La6Cu6O17 (space group C2/m, monoclinic) was studied in DFT-r2SCAN, where its V/N equals 14.1 Å³/atom.

Within r2SCAN+U, LiFeSi2O6 pyroxene (space group C2/c, monoclinic) is found to have a V/N of 10.5 Å³/atom. Experiment gives LiFeSi2O6 (C2/c) a volume of 10.42 Å³/atom (298 K, diffraction).

TiSi2-type RuAl2 was studied in DFT-r2SCAN, where its V/N equals 13.7 Å³/atom.

Within r2SCAN+rVV10, Bi2SnTe4 (space group R-3m) is found to have a V/N of 34.1 Å³/atom.

Within r2SCAN+U, Ce3(BO3)2Cl3 (space group P6_3/m, hexagonal) is found to have a V/N of 15.4 Å³/atom. When it is measured, the volume is 15.21 Å³/atom (diffraction).

Within r2SCAN+rVV10, AlSiTe (space group R-3m, rhombohedral) is found to have a V/N of 27.1 Å³/atom.

Within r2SCAN+U, Ga2V4O9 (space group C2/c, monoclinic) is found to have a V/N of 10.0 Å³/atom.

Na2UBr6 (space group P-3m1) was studied in r2SCAN+U, where its V/N equals 33.1 Å³/atom. Experimentally, Na2UBr6 (P-3m1) has a volume of 33.07 Å³/atom (diffraction).

CeSiBO5 (space group P31) was studied in r2SCAN+U, where its V/N equals 11.4 Å³/atom. As measured, CeSiBO5 (P31) has a volume of 11.34 Å³/atom (diffraction).

Sb4SiTe7 (space group P-3m1, trigonal) was studied in r2SCAN+rVV10, where its V/N equals 31.3 Å³/atom.

La2SiO4(CN2) (space group P2_1/c, monoclinic) was studied in DFT-r2SCAN, where its V/N equals 13.4 Å³/atom.

Within DFT-r2SCAN, LaAu3Sc4O12 (space group Im-3, cubic) is found to have a V/N of 12.1 Å³/atom.

SrSc2Si3O10 (space group P2_1/m, monoclinic) was studied in DFT-r2SCAN, where its V/N equals 12.0 Å³/atom.

V3B2 (space group P4/mbm, tetragonal) was studied in DFT-r2SCAN, where its V/N equals 9.8 Å³/atom. As measured, it has a volume of 10.02 Å³/atom (diffraction).

Within DFT-r2SCAN, YSc2N3 (space group P-3m1, trigonal) is found to have a V/N of 12.4 Å³/atom.

Within DFT-r2SCAN, HfMoP (space group P-62m, hexagonal) is found to have a V/N of 15.6 Å³/atom.

Tl4SiS4 (space group Cc) was studied in r2SCAN+rVV10, where its V/N equals 26.9 Å³/atom.

CsPbPO4 (space group Pnma, orthorhombic) was studied in DFT-r2SCAN, where its V/N equals 18.3 Å³/atom.

AlPO4 (aluminum phosphate) (space group I-4, tetragonal) was studied in DFT-r2SCAN, where its V/N equals 15.4 Å³/atom. In the lab, it shows a volume of 12.94 Å³/atom (diffraction).

Within DFT-r2SCAN, Eu2MgH6 (space group P-3m1, trigonal) is found to have a V/N of 11.3 Å³/atom.

Li4TaO4 (space group I4/m, tetragonal) was studied in DFT-r2SCAN, where its V/N equals 10.6 Å³/atom.

Within r2SCAN+rVV10, Ba3SmInS6 (space group R-3c) is found to have a V/N of 26.8 Å³/atom. As measured, Ba3SmInS6 (R-3c) has a volume of 26.45 Å³/atom (153 K, diffraction).

Within r2SCAN+U, LaCrO4 (space group P21/c) is found to have a V/N of 13.7 Å³/atom.

Cu3Nb2O8 (space group P-1, triclinic) was studied in DFT-r2SCAN, where its V/N equals 13.2 Å³/atom.